DFT results

| crystal | symmetry | system | lab value | theory | remark | result |
|---|---|---|---|---|---|---|
| orthorhombic CoCuO4 | Cmmm, No. 65 | - | - | r²SCAN-L | - | calculated VBM–CBM gap 0.00 eV |
| MoPd2 | Fmmm | on the lattice of CrPd2 | - | rMGGAC | - | DOS within ~0.4 eV of E_F 0.673 states/eV per atom |
| orthorhombic FeCu2 | Fmmm, No. 69 | -0.75% (001) biaxial strain | - | EAM (force field) | not the ground state | cell volume per atom 11.9 Å^3/atom |
| tetragonal Pb2ZnSnTe4 | P4/mmm, No. 123 | - | - | PET-MAD-S 1.6 (machine-learned potential) | - | enthalpy of formation -0.33 eV/atom |
| hexagonal Nb4B2PtSe | P-6m2, No. 187 | - | - | DFT-r2SCAN | - | cell volume per atom 15.0 Å^3/atom |
| lanthanum zirconate pyrochlore | - | +1% (001) biaxial strain | unstrained La2Zr2O7 (Fd-3m): volume = 14.26 Å³/atom (diffraction) | DFT-HSE06 | - | cell volume per atom 14.4 Å^3/atom |
| tetragonal Zr2HgAl | P4/mmm, No. 123 | - | - | SevenNet-l3i5 (machine-learned potential) | - | lowest optical-branch frequency at the BZ center (negative for an imaginary mode) 65.46 cm⁻¹ |
| cubic silver (Ag) | Im-3m, No. 229 | - | - | WC | - | DOS within ~0.2 eV of E_F 0.281 states/eV per atom; average v_F 13.70 10⁵ m/s |
| tetragonal YLuP | P4/nmm, No. 129 | - | - | PET-OMAD-S (machine-learned potential) | - | compression modulus 80 GPa |
| Bi2CN2O2 | P63/mmc | - | - | MACE-MPA-0 (machine-learned potential) | - | cell volume per atom 15.9 Å^3/atom |
| tetragonal La2Zn5Al3 | P-4m2, No. 115 | at 1.5 GPa | - | r²SCAN+SOC | - | cell volume per atom 19.5 Å^3/atom |
| monoclinic C10H10Br4N2Pt | C2/m, No. 12 | - | - | DFT-r2SCAN | - | calculated VBM–CBM gap 0.79 eV |
| cubic Ba2BiTaO6 | Fm-3m | - | Ba2BiTaO6 (R-3): band gap = 3.2 eV (film, 40 nm, optical absorption) | revTPSS | - | calculated direct band gap 2.559 eV |
| orthorhombic Tb3ZrP4 | Cmmm, No. 65 | - | - | DFT-PBEsol | - | cell volume per atom 20.5 Å^3/atom |
| Nb2WMoCo8 | P3m1 | - | - | DFT-PBEsol | - | lowest optical-branch frequency at the BZ center (negative for an imaginary mode) 54.55 cm⁻¹ |
| orthorhombic Cr3Pt13 | Amm2, No. 38 | - | - | HISS | not the ground state | DOS within ~0.4 eV of E_F 0.573 states/eV per atom; spin polarisation in the vicinity of the Fermi level 16.49 %; largest single-site spin moment (m_max) 3.437 μ_B |
| Rb2TaNbO6 | Imm2 | +1.12% shear strain between [010] and [100] | - | TASK | - | calculated VBM–CBM gap 3.38 eV |
| orthorhombic Ba2SrO3 | Immm, No. 71 | ordered Imm2 structure | - | DFT (LDA) | - | cell volume per atom 18.9 Å^3/atom |
| orthorhombic Ag7Ni2 | Fmmm, No. 69 | - | - | EAM (force field) | without LO-TO splitting | ω_max(Γ) 182 cm⁻¹ |
| Mn4Cu3Al | Immm | at 6 GPa | - | DFT-PBEsol | - | cell volume per atom 10.9 Å^3/atom |
| monoclinic VMo2NbO8 | P2/m, No. 10 | -0.5% (100) biaxial strain | - | DFT-r2SCAN | - | calculated VBM–CBM gap 0.00 eV |
| trigonal ordered Hf0.5Ti0.5S2 | P-3m1, No. 164 | - | - | rVV10 | doubtful: the gap is so narrow that the bands may be crossed or inverted | calculated VBM–CBM gap 0.13 eV |
| orthorhombic PtCuPS2 | Cmc2_1, No. 36 | - | - | optB88-vdW | - | cell volume per atom 17.3 Å^3/atom |
| trigonal Sr3NiSb2O9 | P-3m1, No. 164 | - | - | DFT-r2SCAN | - | enthalpy of formation -2.32 eV/atom |
| rutile nickel dioxide | - | - | - | RPA@r²SCAN | - | total energy with respect to the P-3m1 structure 146.7 meV atom⁻¹ |
| PbZn6Te7 | R3m | - | - | DFT-PBEsol | - | conduction-band effective mass 0.86 mₑ |
| rhombohedral In3GaNAs3 | R3m, No. 160 | at 4 GPa | - | GFN1-xTB (tight binding) | - | cell volume per atom 22.3 Å^3/atom |
| monoclinic sulfur (S) | C2/c, No. 15 | at 4 GPa | - | PBEsol0 | - | calculated direct band gap 3.738 eV |
| Ag2HgSnSSe3 | Cm | - | - | rev-vdW-DF2 | doubtful: it includes the strain energy of another functional's geometry | enthalpy of formation -0.20 eV/atom |
| tetragonal carbon dioxide (CO2) | P4_2/mnm, No. 136 | at 4 GPa | CO2 (alpha-CO2 (cubic), Pa-3): highest zone-centre phonon = 2344 cm⁻¹ (film, 65 K, infrared transmission spectroscopy) | r²SCAN+rVV10 | without LO-TO splitting | ω_max(Γ) 2374 cm⁻¹ |
| monoclinic Sn2SSeTe2 | C2, No. 5 | C2 ordering, 100% unlike pairs | - | B3PW91 | - | calculated VBM–CBM gap 1.33 eV |
| orthorhombic CaGeTe2 | Imma, No. 74 | - | - | PET-OMAD-S (machine-learned potential) | - | polycrystalline shear wave velocity 2.261 km s⁻¹; elastic Debye temperature θ_D 243.9 K |